First-principles data

With PBEsol on HSE06 geometries, we obtain for the point defect Mn_In in bixbyite indium(III) oxide [#206] (charge 0, spin 2, on the In site with 6 O at a mean 2.19 Å, about C2 symmetry, nucleus: In with 6 O at 2.13 to 2.25 Å, 3.31 Å from the atom with the most spin, mean of 2 alike) (remark: the isotropic part lacks core polarization) an A_iso(¹¹⁵In) of 40.8 MHz and an axial hyperfine parameter b for indium-115 (with A∥ = a + 2b) of 1.21 MHz. Calculations on the gas-phase reaction PtCl2 → PtCl + Cl with ωB97M(2)//PBE0-D3(BJ) (remark: not checked against measurements; spin-orbit coupling is treated only roughly; the program warned about an electronic state) yield a 298 K enthalpy of reaction of 338.6 kJ/mol. With DD-PBE0 on HSE06 geometries, we obtain for a nearest-neighbor V_Si–O_C pair in 3C-silicon carbide [#216] (3C polytype, charge 0, spin 1, about C3v symmetry, nucleus: Si with 4 C at 1.88 to 1.89 Å, 4.65 Å from the atom with the most spin, mean of 3 alike) (remark: the isotropic part lacks core polarization) a Fermi-contact hyperfine coupling a for silicon-29 of -1.45 MHz and an anisotropic ²⁹Si hyperfine constant b (A∥ = a + 2b) of -0.35 MHz. With transition-state theory on HSE06-D3(BJ)//r2SCAN+rVV10, we obtain for the reaction H* + H* → H2(g) (recombinative desorption) with one atom from each of two neighbouring top atoms that aren't dimerised (SiH-H and SiH-H) on biaxially strained H-covered Si(001)-(2×1), ε = +3.0% (2.51 nm² surface cell) (remark: r2SCAN+rVV10 missed its lab check on barriers; a lower path may exist) a log k (base 10, s⁻¹), 400 °C of -4.4, a log k (base 10, s⁻¹), 600 °C of 0.2, a log k (base 10, s⁻¹), 800 °C of 3.0 and a log k (base 10, s⁻¹), 1000 °C of 5.0. Calculations on the reaction Si-CH3 + HCl → Si-Cl + CH4 of one molecule with one Si-CH3 bond in carbon-doped oxide (SiCOH) with two CH3 for every three Si (amorphous Si27C18O45H54 model) (final state of the reaction at one representative bond, initial d(Si–C) = 1.85 Å, attacked Si bound to 3 O + 1 C, leaving C to 3 H + 1 Si, initial angles to the bond at C = 108°, 112°, 113°) with r2SCAN+rVV10 (remark: the glass is a bond-switching model) yield a QTAIM charge of the attacked Si center of 3.20 e and a Bader charge q of the Cl from the incoming molecule of -0.77 e. Calculations on the reaction Ru(cymene)(chd) → C16H21Ru* + H* (by C-H scission; Ru(cymene)(chd) = (1,3-cyclohexadiene)(p-cymene)ruthenium) at a full inhibitor layer of bis(dimethylamino)dimethylsilane (bound by SiMe2(NMe2)2 → SiC6H17N2* + ½ H2; 1.9 per nm²), less one molecule per cell, on clean (0001) surface of ruthenium (1.57 nm² supercell, gas pressure 10 Pa) with transition-state theory on rev-vdW-DF2//r2SCAN+rVV10 (remark: not checked against measurements; from a constrained structure, not a true saddle; the top may be a constrained point on the way into the layer; with estimated vibrations) yield an Arrhenius activation energy for reaction from the adsorbed state (250 °C) of 1.09 eV, a base-10 logarithm of the unimolecular rate constant from the adsorbed state in s⁻¹ at 250 °C of 2.5 and a base-10 logarithm of the reactive sticking coefficient, 250 °C of -5.8. With PBE0-D3(BJ)/SMD//B3LYP-D4, we obtain for the aqueous cleavage of the Si-O bond of SiH(SiH3)2-OH (a cluster model of silicon) by HF2⁻ (3 further explicit waters, etchant at 1 mol/L, associative path) (remark: this method missed its lab check; the change with temperature is unreliable) a log10 k (Eyring, per bond, k in s⁻¹, 80 °C, 1 M etchant) of 2.9. Calculations on the homogeneous gas reaction in which InF3 and Al(CH3)2Cl swap ligands to yield InClF2 and Al(CH3)2F with r2SCAN-D4//ωB97X-D3(BJ) (remark: not checked against measurements) yield a H(products) − H(reactants) at 298 K of -82.0 kJ/mol. Calculations on the gas-phase dissociative ionization e⁻ + SiMe2(iPr) → SiMe2⁺ + iPr + 2 e⁻ with ωB97M-V//ωB97X-D3(BJ) (remark: not checked against measurements) yield a reaction threshold energy from thermochemistry at 0 K of 9.97 eV. With ωB97M-V/SMD//B3LYP-D4 with no outer waters, we obtain for [BiF2(OH)(H2O)2](aq) (distorted square-based pyramid, 2S+1 = 1) a highest occupied orbital eigenvalue εH of -10.552 eV, an E(LUMO) (may correspond to a diffuse state) of 0.797 eV, a continuum solvation energy of -190.2 kJ/mol and a dipole moment μ of 14.67 D. Calculations on the point defect Pd_Al in corundum (aluminum oxide) (ground-state configuration in each charge state) with r²SCAN (remark: not checked against measurements) yield a trap level Et − Ev (0/1−) of 2.98 eV, a pressure coefficient of ε(0/-1) − EV of 20 meV/GPa and a shift per unit pressure of the (0/-1) trap depth measured from the conduction band edge, EC − ET of 30 meV/GPa. Calculations on LaPd2Al2 [#129] with r²SCAN yield an a-axis length of 4.427 Å and a unit cell dimension c of 10.073 Å. When LaPd2Al2 (P4/nmm) is measured, a = 4.439, c = 9.915 Å (tetragonal CaBe2Ge2 type, powder X-ray diffraction). With r2SCAN+rVV10, we obtain for the band of the skeletal bend at N bonded to two C and Si (mixed with the skeletal bend at Si bonded to C and three N; one mode per cell) at the reacting site after the step N-H* + SiMe2(NMe2)2 → N-SiMe(NMe2)2* + CH4 on β-Si3N4(0001) with 6.0 NH2 and 6.0 NH per nm² (1.5 nm² cell) (remark: the product may have lower forms) a share of the assigned vibration in the band of 55 %. With rev-vdW-DF2 on r2SCAN+rVV10 geometries, we obtain for one H2O molecule in a-Si:H (10% H, H12Si108 cell) (at the migration bottleneck of one glass model, centred 0.65 Å from the nearest atom before gas insertion, tightest contact 1.57 Å from guest H to host H) (remark: not checked against measurements; a learned potential made the glass; for the intact gas, which may also react with the glass; what the saddle joins is unconfirmed) a permeation barrier (highest point on the lowest-barrier path through the glass, relative to the free gas) of 1.37 eV and a diffusion activation energy ED (maximum along the most favourable pathway through the glass, measured from the most stable site) of 1.55 eV. With GGA-PBEsol, we obtain for the open [1-100] step on the (0001) surface of cobalt [#194] (unreconstructed monolayer-high steps modeled by a (11-24) vicinal slab with 2.5 Å terraces, mean value for the two steps that alternate) (remark: the same calculation in r2SCAN+rVV10 missed its lab check) a step energy per repeat unit along the edge of 945 meV and a step formation energy β per unit length of 222.4 meV/Å. Calculations on the electron-impact fragmentation of AlF2Br gas into the cation AlFBr⁺ and the atomic anion F⁻ with CCSD(T)//ωB97X-D3(BJ) (remark: not checked against measurements) yield a reaction threshold energy from thermochemistry at 0 K of 11.32 eV. Calculations on a Zn atom (with a share of the trapped electrons; neighbours O at 1.93, 1.95 and 2.01 Å; nearest metal Zn at 2.62 Å; 4.1 Å from the defect) at interstitial H (charge -1; as a hydroxyl; nearest metals Zn at 2.5 Å, Ga at 2.6 Å, Zn at 2.6 Å, Ga at 2.8 Å and In at 2.8 Å) in a-InGaZnO4 cooled at a rate of 270 × 10¹² K/s with r²SCAN (remark: not checked against measurements; a learned potential made the glass; it may ionize in a larger cell; metals trap two of the electrons, and in HSE06 such forms are almost never as stable as charge +1; without the cell's charged background, about 0.2 eV higher per unit of positive charge; with the core hole its sign may differ) yield an initial-state Zn 1s core-level binding energy shift relative to the Zn average in the defect-free film of 0.44 eV and a Zn 1s binding energy shift in the initial-state approximation, relative to the same atom without the defect of 0.23 eV. With r2SCAN+rVV10, we obtain for layered hexagonal (held flat) Al0.67Sc0.33N with B on 16.7% of the cation sites (clamped to the wurtzite phase's (0001) plane at +2% biaxial strain, one quasi-random Al24Sc16B8N48 cell) a mean qB(Al) of 2.50 e, a mean qB(Sc) of 1.88 e, a mean qB(B) of 2.23 e and a mean qB(N) of -2.25 e. With r2SCAN + Landauer transport, we obtain for the Σ99 (557)[1-10] symmetric tilt grain boundary in fcc Au (remark: this method missed its lab check; a lower structure may exist; may depend on the cell's size; the boundary changed form in its last relaxation) a RA product of 0.201 fΩ m², a mean electron reflection probability of 14.6 % and a Landauer conductance divided by cross-sectional area of 0.7251 ×10¹⁵ S/m². Calculations on an unsupported (110) film with a thickness of 0.63 nm, made of ruthenium aluminide [#221] (3 layers of atoms, upper face decorated with ordered hydrogen adatoms at an areal density of 7.9 nm⁻²) with RPBE on rescaled r2SCAN geometries (remark: not checked against measurements) yield an adsorption energy per H atom relative to ½ H2 (negative = bound, no ZPE) of -0.57 eV. Calculations on the point defect Sn_Ti in rutile titanium dioxide [#136] with HSE (remark: not converged with the cell's size; a charge may not be stable) yield a PL FWHM (300 K, electron capture, initial charge +1) of 0.71 eV. Calculations on an In atom (neighbours O at 2.14, 2.15, 2.17, 2.19 and 2.21 Å; nearest metal Ga at 3.31 Å; 4.74 Å from the defect) at an O vacancy (charge +1; the missing O was bonded to 3 In; nearest metals In at 1.9 Å, In at 2.1 Å, In at 2.3 Å, In at 3.4 Å and In at 3.4 Å) in amorphous ternary oxide containing indium and gallium in a mole ratio of 2 to 1 with r²SCAN (remark: not checked against measurements; a learned potential made the glass; this method's Ga and In couplings were 30 to 70% too small in two measured radicals; the isotropic part lacks core polarization; this form is never the stable one in HSE06) yield a ¹¹⁵In isotropic hyperfine coupling constant of 168 MHz, a smallest-magnitude principal value of the ¹¹⁵In hyperfine tensor of 164 MHz, a principal value of A(¹¹⁵In) with the second-largest magnitude of 164 MHz and a largest-magnitude eigenvalue of the In-115 hyperfine matrix of 175 MHz. With rev-vdW-DF2, we obtain for MoO2Cl2(a) → MoO2Cl(a) + Cl(a) on the Mo(321) surface with a preadsorbed oxygen density of 10.8 atoms/nm² (surface cell area 1.11 nm²) (remark: this method missed its lab check on clean surfaces' barriers; the layer rearranges into a higher form than its reference, and a lower one may exist; further bonds break past the saddle) an energy of the activated complex relative to the reactant in the gas phase of -2.45 eV. With r2SCAN+rVV10, we obtain for the reaction O-[C4H12NSi]* + MoF6 → O-MoF5* + [C4H12NSi]F at a full inhibitor layer of bis(dimethylamino)dimethylsilane (bound by SiMe2(NMe2)2 + H* → SiC4H12N* + C2H7N; 2.1 per nm²) on amorphous SiO2 with 4.1 OH per nm² (1.45 nm² cell) (remark: one patch of a glass that a learned potential made; the slab has a lower form) a Bader partial charge on the reacting O atom in the transition-state structure of -1.47 e, a Bader partial charge on the reacting Si atom in the transition-state structure of 3.07 e, a Bader partial charge on the reacting Mo atom in the transition-state structure of 2.98 e and a Bader partial charge on the reacting F atom in the transition-state structure of -0.80 e. Calculations on Ga2O3 [C2/m] (β-gallia-type structure, axes b < c < a, β = 104°, in uniaxial strain normal to (100), lateral lattice held) with r²SCAN (remark: past the first instability in r2SCAN) yield a Ga-O bond length (most elongated bond of this type) under a tensile strain of 9% of 2.278 Å, a Ga-O bond length (most elongated bond of this type) under a tensile strain of 9.8% of 2.337 Å, a Ga-O bond length (most elongated bond of this type) under a tensile strain of 10.5% of 2.422 Å and a Ga-O bond length (most elongated bond of this type) under a tensile strain of 12% of 2.611 Å. With r2SCAN with HSE06 band edges, we obtain for the point defect Ag_i in polar orthorhombic hafnia [#29] (chemical potentials referenced to the elemental phases) (remark: a lower state may be missing; not checked against measurements) an energy of defect formation with the Fermi level at the gap centre of 6.18 eV and a stable charge state q at midgap EF of 1 e. Calculations on the reaction Al(C2H5)2(MeCp)* → Al(C2H5)2* + (MeCp)* on Al/Sc-terminated Al3Sc(111) with rev-vdW-DF2 yield a breaking Al-C bond distance at the TS of 2.60 Å, an absolute value of the transition-state imaginary frequency, frozen slab of 85 cm^-1, a net atomic Bader charges summed over the adsorbate in the transition state of -0.56 e and a zero-point vibrational energy correction to the forward reaction barrier of 0.00 eV. Calculations on substitutional Ti at the Al site of the Σ5 (310)[001] symmetric tilt grain boundary in CsCl-type IrAl (Al-site substitution at the site of greatest compression, GB area per solute 0.85 nm²) with r²SCAN (remark: not checked against measurements) yield a segregation energy from substitutional solution in the IrAl bulk (negative when the solute is bound) of -0.39 eV. Calculations on the gas-phase dissociative ionization e⁻ + ZnMe2(py) → ZnMe(py) + CH3⁺ + 2 e⁻ (py: pyridine) with r2SCAN-D4//ωB97X-D3(BJ) (remark: not checked against measurements) yield a reaction threshold energy from thermochemistry at 0 K of 12.85 eV. With rev-vdW-DF2 on r2SCAN+rVV10 geometries, we obtain for the reaction Si-O + HCl → Si-Cl + H-O of one molecule with one Si-O bond in carbon-bridged OSG (SiCOH) with bridging CH2:O = 1:3 (model Si32C16O48H32) (for one representative 1.63 Å Si–O bond, attacked Si coordinated by 3 O and 1 C, leaving O by 2 Si, Si–O–Si angle 140°) (remark: barely checked against measurements; the glass is a bond-switching model; probably about 0.2 eV too low, to judge by coupled cluster on molecules; the attacked bond doesn't fully break) a ΔE‡ (relative to the separated gas molecule and glass) of 1.42 eV and an activation energy relative to the molecule's lowest-energy state next to the bond of 1.76 eV. With r2SCAN on r2SCAN+rVV10 geometries, we obtain for a C atom (bonded to 3 H and Si; one of 3 alike) of intact adsorbed SiMe3Cl on clean TiN(100) surface (adsorbed at an areal density of 0.86/nm²) (remark: at best metastable, as a reacted form is lower) an atoms-in-molecules (AIM) charge on C in the ground state of -0.73 e and a CLS_max − CLS_min for C 1s over like atoms (initial state) of 0.07 eV. With harmonic transition-state theory on optB88-vdW//rev-vdW-DF2, we obtain for splitting of chemisorbed NbI2 into adsorbed NbI and an iodine adatom on Si-terminated NbSi2(10-12) (remark: the same calculation in rev-vdW-DF2 missed its lab check on barriers) a log10 of the reverse rate constant in s⁻¹ at 300 °C, per site at unit coverages of 10.4.